Simulation summary

crystal, symmetry, system, theory, remark, result, measured
trigonal HgF2, "P3m1, trigonal", -, hybrid DFT (HSE06), -, theoretical band gap Eg 2.4 eV, -
1T-TiTe2, P-3m1, "+1.5% uniaxial strain along [1-100], other dimensions held", r2SCAN+D3(BJ), -, nearest-neighbor distance averaged over all atoms 2.764 angstrom; d_min(Te–first shell) 2.764 angstrom; longest Te–X distance (X = first-shell neighbor) 2.775 angstrom, -
Ti4In2CO, P-3m1, -, hybrid DFT (HSE06), -, density of states N(E) averaged over approximately EF ± 0.2 eV 0.367 states/eV per atom, -
rhombohedral Al5AsSb4, "R3m, rhombohedral", -, DFT-PBEsol, -, harmonic mean of the directional hole effective masses 0.185 m0, -
tetragonal Ti2Au2Cu2InAl, "P-4m2, tetragonal", -, hybrid DFT (HSE06), -, cell volume per atom 16 Å³ per atom, -
MoZnAl2, I-4m2, -, DFT-PBEsol, without LO-TO splitting, highest-frequency Γ mode without LO–TO splitting 363 1/cm, -
cubic MnF3, "Pm-3m, cubic", -, r2SCAN+rVV10, -, cell volume per atom 14 Å³ per atom, MnF3 (C2/c): volume 12.55 Å³/atom (diffraction)
tetragonal Ba4Mg3ZnGe4, "I-42m, tetragonal", -, DFT (r2SCAN), -, formation energy from the elements -0.6 eV/atom, -
trigonal Sn4Ge7Pb, "P3m1, trigonal", -, DFT-PBEsol, -, elastic stiffness c33 109.5 GPa; elastic stiffness c44 23.75 GPa; ν (Hill average) 0.281; polycrystalline longitudinal elastic wave velocity vl 3.832 km/s; S-wave velocity of the polycrystalline material 2.114 km/s; Debye temperature from elastic wave velocities 230.8 K, -
monoclinic Sr2SbSnP, "P2_1/m, monoclinic", at the lattice parameters of Sr2SbSnAs, rMS-RPBEl, -, theoretical band gap Eg 0.4 eV, -
trigonal In2Se, "P-3m1, trigonal", -, hybrid DFT (HSE06), -, cell volume per atom 28 Å³ per atom, -
tetragonal La4ZnIn, "P4/mmm, tetragonal", -, DFT (r2SCAN), -, calculated density 6.480 g/cm³; nearest-neighbor distance averaged over all atoms 3.320 angstrom; cell parameter a 3.964 angstrom; c-axis lattice parameter 12.00 angstrom; mean first-shell distance ⟨R⟩ for the La site 3.568 angstrom, -
InAsO4, I41/a, -, MACE-MPA-0 (machine-learned potential), -, formation energy from the elements -1.5 eV/atom, "InAsO4 (phase not stated): formation enthalpy -233.8 kcal/mol, or -1.69 eV/atom (298 K)"
tetragonal ZrAu, "P4/mmm, tetragonal", -, LDA (VWN), -, density of states N(E) averaged over approximately EF ± 0.2 eV 1.111 states/eV per atom; average Fermi velocity 5.115 10⁵ m/s, -
trigonal HgSbAs, "P3m1, trigonal", -, DFT-PBEsol, -, density of states N(E) averaged over approximately EF ± 0.2 eV 0.323 states/eV per atom; average Fermi velocity 8.789 10⁵ m/s; GH 17.44 GPa; E_VRH 45.85 GPa; elastic stiffness c11 79.32 GPa; elastic stiffness c12 20.99 GPa, -
trigonal LaZrCo2Si2, "P-3m1, trigonal", -, hybrid DFT (HSE06), -, density of states N(E) averaged over approximately EF ± 0.2 eV 0.573 states/eV per atom, -
tetragonal La3Ge, "I4/mmm, tetragonal", -, BEEF-vdW, -, cell volume per atom 30 Å³ per atom, -
monoclinic InAl2P2Bi, "Cm, monoclinic", -, DFT (LDA), doubtful, harmonic mean of the directional hole effective masses 0.335 m0, -
cubic TiCu7, "Fm-3m, cubic", at the lattice parameters of TiIr7, PBEsol+SOC, doubtful, highest spin magnetic moment among all atomic sites 0.614 Bohr magnetons, -
trigonal Na2CaO2, "P-3m1, trigonal", -, MS2, doubtful: it includes the strain energy of another functional's geometry, formation energy from the elements -1.9 eV/atom, -
triclinic Sc4AlIn3O12, "P-1, triclinic", -, DFT (r2SCAN), -, formation energy from the elements -2.9 eV/atom, -
tetragonal Cu2HgI4, -, -, DFT-PBEsol, without LO-TO splitting, highest-frequency Γ mode without LO–TO splitting 150 1/cm, -
tetragonal Ba2IrO4, "I4/mmm, tetragonal", -, DFT-PBEsol, -, density of states N(E) averaged over approximately EF ± 0.2 eV 0.512 states/eV per atom, -
TiAuZnAl, Pmmm, -, PET-OMAD-S (machine-learned potential), -, lowest optical phonon frequency at Γ (imaginary shown as negative) 88.85 1/cm, -
rhombohedral CaTaN2, "R-3m, rhombohedral", -, SG4, -, cell volume per atom 12 Å³ per atom, -
tetragonal KHCl2, "I4/mcm, tetragonal", -, PET-OMat-S+D3(BJ) (machine-learned potential), -, cell volume per atom 23 Å³ per atom, -
GeSi3, R-3m, -, DFT-PBEsol, -, cell volume per atom 21 Å³ per atom, -
ScNi5, Cmmm, -, hybrid DFT (HSE06), doubtful; without LO-TO splitting, highest-frequency Γ mode without LO–TO splitting 270 1/cm, -
tetragonal Ca2AlNbO6, "I4/m, tetragonal", -, DFT-PBEsol, -, εs 31, "Ca(Al0.5Nb0.5)O3 (alloy, perovskite, P21/c): static permittivity 25 (ceramic, microwave frequency)"
tetragonal BaSr2AlO, "P4/mmm, tetragonal", at the lattice parameters of BaSr2InO, hybrid DFT (HSE06), -, density of states N(E) averaged over approximately EF ± 0.2 eV 0.754 states/eV per atom, -
Na3SbSe4, I-42m, -, DFT (r2SCAN), -, theoretical lowest direct bandgap 2.103 eV, -
hexagonal Ba2Ag2SnAs, "P-6m2, hexagonal", -, rMS-RPBEl, -, density of states N(E) averaged over approximately EF ± 0.2 eV 0.552 states/eV per atom, -